{"formula": "Ge2Si3C3Sn2", "sg": "P3m1", "case": "+1% biaxial strain in the (0001) plane", "xc": "rev-vdW-DF2", "a [Å]": 3.318, "c lattice constant [Å]": 17.77, "mass density [g/cc]": 4.928, "nearest-neighbor distance averaged over all atoms [Å]": 2.090, "smallest first-neighbour distance of germanium [Å]": 2.323, "maximum first-shell bond length around germanium [Å]": 2.731}
{"formula": "I-AuBr", "sg": "I41/amd", "case": "+1% biaxial strain in the (110) plane", "experiment": "unstrained AuBr (I41/amd): a = 6.94, c = 9.252 Å (diffraction); unstrained AuBr (phase not stated): density 7.9 g/cm³", "xc": "PBE+D3(BJ)", "a [Å]": 7.005, "c lattice constant [Å]": 9.163, "mass density [g/cc]": 8.182, "nearest-neighbor distance averaged over all atoms [Å]": 2.435, "smallest first-neighbour distance of bromine [Å]": 2.435, "maximum first-shell bond length around bromine [Å]": 2.435}
{"formula": "CdMgZn2Se2Te2", "sg": "Cmm2", "xc": "r²SCAN", "a [Å]": 8.527, "b lattice parameter [Å]": 8.628, "c lattice constant [Å]": 6.120, "mass density [g/cc]": 5.021, "nearest-neighbor distance averaged over all atoms [Å]": 2.572}
{"formula": "TiSiC2", "sg": "P3m1", "xc": "GGA-PBEsol", "a [Å]": 3.183, "c lattice constant [Å]": 15.85, "mass density [g/cc]": 3.582, "nearest-neighbor distance averaged over all atoms [Å]": 1.934, "smallest first-neighbour distance of carbon [Å]": 1.859, "maximum first-shell bond length around carbon [Å]": 2.072}